PoTe [Fm-3m] by r2SCAN+rVV10 -> theoretical VBM–CBM gap 0.00 eV
LiBO2 [Pna21] by r2SCAN -> atomic volume 7.2 Å³ per atom [observed: LiBO2 (P21/c): volume 9.26 Å³/atom (diffraction)]
Ti$_{3}$FeRbO$_{8}$ [Cm] by r2SCAN -> atomic volume 14.1 Å³ per atom
AgPdCrF6 [P42nm] by r2SCAN+U -> mass density 5.07 g/cc, formation energy ΔE$_{cp}$ relative to the most competing phases 51 meV per atom
UNiGe [Pnma] by r2SCAN -> atomic volume 17.9 Å³ per atom
RbSc2Cl6 [Fd-3m] by r2SCAN -> maximum on-site magnetic moment 0.35 μ_B, spontaneous magnetization 0.04 T, absolute spin polarisation at the Fermi level 100 %, ferromagnetic stabilization energy relative to the lowest competing magnetic order 6 meV per magnetic atom
Al$_{2}$CuPN$_{4}$ [I$\bar{4}$2m] by HSE06 -> theoretical VBM–CBM gap 2.99 eV
cubic potassium hexabromotellurate by r2SCAN+rVV10 -> atomic volume 33.3 Å³ per atom [observed: volume 34.47 Å³/atom (diffraction)]
Pt$_{3}$La$_{2}$KAs$_{3}$ [P$\bar{6}$m2] by r2SCAN -> ΔE$_{f}$ -1.16 eV atom⁻¹
AlLa$_{2}$O$_{3}$N [Cmcm] by HSE06 -> theoretical E$_{g}$^dir 1.99 eV
Al$_{2}$Mg [I4$_{1}$/amd] by r2SCAN -> mass density 2.43 g/cc, formation energy ΔE$_{cp}$ relative to the most competing phases 35 meV per atom, energy of cohesion 2.94 eV atom⁻¹, electronic DOS g(E$_{F}$) 0.39 per eV per atom
Co$_{3}$Se$_{4}$ (tricobalt tetraselenide) [C2/m] by PBE -> total magnetic moment per atom 0.19 μB/atom